Calculated properties

Q: What does BLYP give for the point defect Ta(V) (site 1 of 3) in Nb1 O10 V3 in Pm (8.33% Ta doping)?
A: The calculated widest band gap in the vicinity of the Fermi level is 1.737 eV and the calculated energy of the lowest unoccupied state relative to the highest occupied state is 1.737 eV.

Q: What does DD-RSH-CAM give for the point defect Zn(Si) in reidite (zirconium silicate) (1 out of 8)?
A: The calculated widest band gap in the vicinity of the Fermi level is 4.772 eV, the M_tot per cell is 2 μB and the highest spin moment of any atom is 0.428 μB.
In the lab, undoped ZrSiO4 (I41/amd) shows a band gap of 7.1 eV (estimate from synchrotron-excited luminescence spectra).

Q: What does GW (G₀W₀@r2SCAN) give for the neutral point defect S(i) in Mo4 S5 Te3 in Pm (periodic cell with 24 atoms)?
A: The calculated widest band gap in the vicinity of the Fermi level is 0.707 eV and the calculated energy of the lowest unoccupied state relative to the highest occupied state is 0.707 eV.

Task: estimate the HSE result for NiWO4 in P2/c (remark: not the ground state).
Answer: calculated widest band gap in the vicinity of the Fermi level 3.612 eV, calculated energy of the lowest unoccupied state relative to the highest occupied state 3.612 eV and highest spin moment of any atom 1.757 μB
In experiments on NiWO4 (P2/c), the band gap is 3.0 eV (monoclinic wolframite, powder, 300 K, optical absorption) and the ordered moment is 2.25 μB (for Ni, by neutron diffraction, on a single crystal).